Simulation summary

Calculations on BaPd₂P₄ in #139 with HSE06 hybrid DFT yield a volume of 19.8 Å³/atom.

Calculations on InSn2Te3 in P-3m1 with r2SCAN meta-GGA yield a volume of 31.5 Å³/atom.

With rVV10, we obtain for PtNb₂Te₆ in #12 a volume of 28.3 Å³/atom.

With GGA-PBEsol, we obtain for BeZnSiGeAs₄ in #82 a volume of 20.5 Å³/atom.

Calculations on ScVO₃ in #148 with r2SCAN meta-GGA yield a volume of 10.9 Å³/atom.

With r2SCAN meta-GGA, we obtain for Hf₄TiW in #38 a volume of 20.4 Å³/atom.

With GGA-PBEsol, we obtain for In₂Al₂NAs₃ in #25 a volume of 21.5 Å³/atom.

Calculations on LaFeCN in #129 with GGA-PBEsol yield a volume of 11.9 Å³/atom.

Calculations on BaPd2Al5 in Immm with MACE-MPA-0 (machine-learned potential) yield a volume of 20.0 Å³/atom.

Calculations on Y₃CuZnAg in #139 with HSEsol yield a volume of 22.1 Å³/atom.

Calculations on Y3Au2Al in P4/mmm with r2SCAN meta-GGA yield a volume of 23.3 Å³/atom.

With PET-OMat-S (machine-learned potential), we obtain for HfPd₅Cu₂ in #139 a volume of 14.9 Å³/atom.

With r2SCAN meta-GGA, we obtain for IrSn2Pb2 in Pnc2 a volume of 25.2 Å³/atom.

With MS-B86bl, we obtain for Ga₃SiCP₃ in #6 a volume of 17.5 Å³/atom.

Calculations on PdSn₂ in #225 with r2SCAN meta-GGA yield a volume of 22.9 Å³/atom. Measurements on PdSn2 (I41/acd) find a volume of 21.37 Å³/atom (diffraction).

Calculations on Ca3Zn in Pnma with MACE-MPA-0 (machine-learned potential) yield a volume of 33.9 Å³/atom.

Calculations on Sc2AgAuSn2S8 in Imm2 with SOGGA11 yield a volume of 23.0 Å³/atom.

With MACE-MPA-0 (machine-learned potential), we obtain for Cs₃TcO₄ in #121 a volume of 25.7 Å³/atom.

Calculations on Rb3KThSe4 in P1 with HSE06 hybrid DFT yield a volume of 39.9 Å³/atom.

Calculations on Cr₅MnRh₆ in #65 with GGA-PBEsol (remark: not the ground state; doubtful) yield a volume of 12.6 Å³/atom.

With HSE06 hybrid DFT, we obtain for MgPb₂S₂Se in #164 a volume of 24.4 Å³/atom.

Calculations on Sr₂In₃Bi₂ in #12 with GGA-PBEsol yield a volume of 31.1 Å³/atom.

Calculations on Sr4CaO5 in I4/m with r2SCAN+D3(BJ) yield a volume of 16.3 Å³/atom.

Calculations on HfZrTi₂S₈ in #12 with MACE-MPA-0+D3(BJ) (machine-learned potential) yield a volume of 20.5 Å³/atom.

With PET-OMat-S (machine-learned potential), we obtain for CaLaIr₄P₄ in #123 a volume of 17.1 Å³/atom.

With r2SCAN meta-GGA, we obtain for La₄Zn₂O in #139 a volume of 27.0 Å³/atom.

Calculations on SnGe₃Si₃C in #6 with GGA-PBEsol yield a volume of 20.1 Å³/atom.

With HISS+SOC, we obtain for Ti₃Rh₃Pt₃CuPd₂ in #2 a volume of 14.1 Å³/atom.

Calculations on TaNb2Mo2W in C2/m with PET-MAD-S 1.6 (machine-learned potential) yield a volume of 16.8 Å³/atom.

With r2SCAN meta-GGA, we obtain for LaFeSi₂ in #63 a volume of 18.0 Å³/atom.

Calculations on Al₄NP₂Sb in #25 with PET-OMAD-S (machine-learned potential) yield a volume of 18.8 Å³/atom.

With r2SCAN+D3(BJ)-ATM, we obtain for W₃Mo₂S₅Se₅ in #8 a volume of 19.6 Å³/atom.